PbB2SnO6 [R-3]; DFT-PBEsol; length of lattice vector a: 4.979 Å; unit cell dimension c: 16.90 Å
cubic GdZn [Pm3̄m]; DFT-PBE; length of lattice vector a: 3.607 Å; mass density: 7.880 g/cm^3; average nearest-neighbour interatomic distance: 3.123 Å; minimum interatomic distance: 3.123 Å; vs lab value: a = 3.604 Å (CsCl-type cubic, 300 K, powder XRD), density = 7.923 g/cm³ (CsCl type, powder, 302 K, X-ray diffraction)
hexagonal NbW₂MoS₈ [P6̄m2]; r2SCAN+D3(BJ); length of lattice vector a: 3.208 Å; unit cell dimension c: 24.56 Å
rhombohedral MgPbSn₂O₆ [R3], Cl_{O} defect (3-fold site), 1 out of 18; DFT-PBE; length of lattice vector a: 5.679 Å; unit cell dimension c: 15.32 Å; average distance from the dopant site to its 3 nearest neighbors: 2.689 Å; ΔV_atom/V_atom: 5.647 %
wurtzite ZnO [P63mc]; DFT (LDA); length of lattice vector a: 3.187 Å; unit cell dimension c: 5.152 Å; vs lab value: a = 3.24, c = 5.19 Å
TiFe, (110) film, approximately 8 Å thick; DFT-PBEsol; length of lattice vector a: 2.917 Å; b lattice parameter: 4.125 Å; average nearest-neighbour interatomic distance: 2.456 Å; thickness between the outermost atoms: 6.208 Å
Bi4S3Te3 [C2/m]; PBE+D3(BJ); length of lattice vector a: 19.56 Å; b lattice parameter: 4.200 Å; unit cell dimension c: 7.277 Å; mass density: 7.348 g/cm^3; average nearest-neighbour interatomic distance: 2.871 Å; angle between the a and c axes of the conventional cell: 96.28 deg
ZrTiC2 [R-3m], P substituting for C, 12.5% P; DFT-PBE; length of lattice vector a: 3.274 Å; unit cell dimension c: 15.89 Å; average distance from the dopant site to its 6 nearest neighbors: 2.410 Å; ΔV_atom/V_atom: 5.606 %